Calculated properties

| Formula | Symmetry | Case | experimental value | Method | Remark | Result |
|---|---|---|---|---|---|---|
| hexagonal LaIrZn | P-6m2 | +2.4% uniaxial strain along [1-100] | - | GGA-PBEsol | doubtful: a reported test of magnetic order or of stability may not show what is said of it | ΔE vs. the undeformed cell 0.064 meV per atom |
| CaWO4 | P2/c | +1.6% biaxial strain in the (100) plane | unstrained CaWO4 (I41/a): volume = 13.03 Å³/atom (diffraction) | r²SCAN | - | cell volume per atom 13.0 Å^3/atom |
| rhombohedral Ga$_3$AlP$_2$As$_2$ | R3m | - | - | GGA-PBEsol | - | formation energy per atom -0.39 eV atom⁻¹ |
| rhombohedral Ca$_3$CdRu$_2$Zn$_6$ | R3m | - | - | r²SCAN | - | cell volume per atom 17.9 Å^3/atom |
| tetragonal BaSr$_2$SnC | P4/mmm | - | - | HSE | - | average DOS within approximately ±0.2 eV of the Fermi level 0.443 states/eV per atom; isotropic shear modulus μ (Hill approximation) 30.01 GPa; Hill Young's modulus E$_H$ 70.68 GPa; C$_{11}$ 76.99 GPa; C$_{12}$ 16.67 GPa; C$_{13}$ 13.27 GPa |
| rhombohedral Ba$_3$MgC$_4$N$_8$ | R-3m | - | - | revTPSS | doubtful: it includes the strain energy of another functional's geometry | energy relative to the composition-weighted average of MgCN$_2$ and BaCN$_2$ in their R-3m forms 76.88 meV per atom |
| tetragonal HfV$_3$P$_2$ | I4mm | - | - | r²SCAN | - | formation energy per atom -0.93 eV atom⁻¹ |
| hexagonal titanium phosphide | P-6m2 | - | - | LAK | - | average DOS within approximately ±0.2 eV of the Fermi level 0.295 states/eV per atom; Fermi-surface average of v$_F$ 3.746 10⁵ m/s; spin polarization P close to the Fermi level 15.49 %; maximum local spin moment 0.634 Bohr magnetons |
| cubic Na$_4$Ca$_4$AsP$_3$ | P-43m | - | - | optB86b-vdW | - | cell volume per atom 25.9 Å^3/atom |
| tetragonal Mg$_2$AgAlSe$_4$ | I-42m | +0.8% biaxial strain in the (001) plane | - | r²SCAN | - | a-axis lattice constant 6.044 angstrom; unit cell dimension c 11.20 angstrom; mass density 4.054 g/cm³; average distance from each atom to its closest neighbor 2.477 angstrom; d$_{min}$(Al–first shell) 2.395 angstrom; distance from aluminum to the furthest atom in its first coordination sphere 2.395 angstrom |
| trigonal LaZrAg$_2$Sb$_2$ | P-3m1 | - | - | AM05 | - | formation energy per atom -0.52 eV atom⁻¹ |
| trigonal Sc$_2$Tl$_2$SSe$_3$ | P3m1 | - | - | PET-OMAD-S (machine-learned potential) | - | C$_{44}$ 26.17 GPa; Voigt-Reuss-Hill Poisson ratio ν$_{VRH}$ 0.273; longitudinal wave speed c$_L$ in a polycrystal 3.549 km/s; transverse sound velocity v$_t$ of the polycrystalline aggregate 1.982 km/s; Debye temperature derived from elastic moduli 227.2 K |
| Pb2Sn2Se2TeS | Cm | +0.8% uniaxial strain along [010] | - | PET-OMAD-S (machine-learned potential) | - | cell volume per atom 27.9 Å^3/atom |
| tetragonal KAlGeO$_4$ | I-4 | on the lattice of KAlSiO4 | - | r2SCAN+D3(BJ)-ATM | - | static dielectric constant ε$_0$ 5.2 |
| TaNb5Cd3Ag | Amm2 | - | - | GGA-PBEsol | - | formation energy per atom 0.10 eV atom⁻¹ |
| trigonal Cu$_2$HfP$_2$ | P-3m1 | at 8 GPa | - | HSE | - | calculated bandgap energy 0.00 eV |
| CaGe4O9 | C2 | - | - | HSE | - | calculated E$_g$ (direct) 5.187 eV |
| monoclinic Zr$_5$Mo | C2/m | - | - | r²SCAN | without LO-TO splitting | maximum zone-center phonon frequency (no LO-TO splitting) 196 cm⁻¹ |
| cubic Cs$_2$HgSe | Fm-3m | - | - | mBEEF | - | effective mass of electrons 0.39 m_0 |
| cubic ScFe$_4$Au | F-43m | - | - | r2SCAN+rVV10 | - | cell volume per atom 13.9 Å^3/atom |
| rhombohedral Sc$_3$InGaN$_5$ | R3m | - | - | GGA-PBEsol | without LO-TO splitting | maximum zone-center phonon frequency (no LO-TO splitting) 642 cm⁻¹ |
| TiNbZn2 | P4/mmm | - | - | r²SCAN | - | cell volume per atom 15.5 Å^3/atom |
| tetragonal Mg$_2$ZrRh$_4$In | P4/mmm | - | - | GGA-PBEsol | - | formation energy per atom -0.68 eV atom⁻¹ |
| trigonal InCdGaF$_6$ | P312 | +2.4% biaxial strain in the (0001) plane | - | GW (G0W0@HSE06) | - | calculated E$_g$ (direct) 6.014 eV |
| monoclinic VPb$_2$I$_6$ | C2/m | - | - | LDA | doubtful: it includes the strain energy of another functional's geometry | formation energy per atom -0.82 eV atom⁻¹ |
| rhombohedral CdBi$_4$Sb$_4$Se | R3m | on the lattice of CdIn4Sb4Se | - | SevenNet-l3i5 (machine-learned potential) | - | lowest zone-center optical phonon frequency (negative if imaginary) -45.00 cm⁻¹ |
| rhombohedral SrPb$_3$S$_4$ | R-3m | -1% uniaxial strain along [1-100] | - | Hartree-Fock+SOC | - | cell volume per atom 29.5 Å^3/atom |
| orthorhombic TiMoPtAl | Pmmm | - | - | GGA-PBEsol | without LO-TO splitting | maximum zone-center phonon frequency (no LO-TO splitting) 344 cm⁻¹ |
| orthorhombic Ba$_2$SrO$_3$ | Immm | - | - | r²SCAN | - | distance from barium to the furthest atom in its first coordination sphere 2.826 angstrom |
| SiGe5 | Imm2 | - | - | HSE | - | cell volume per atom 22.4 Å^3/atom |
| cubic copper selenophosphate | P-43m | +0.5% biaxial strain in the (001) plane | - | MGGAC | - | average DOS within approximately ±0.2 eV of the Fermi level 0.273 states/eV per atom |
| orthorhombic Zr$_2$Pd$_4$HgAu | Cmmm | - | - | RPA@r2SCAN | - | energy relative to the composition-weighted average of ZrPd$_2$Au and ZrPd$_2$Hg in their I4/mmm forms -9.218 meV per atom |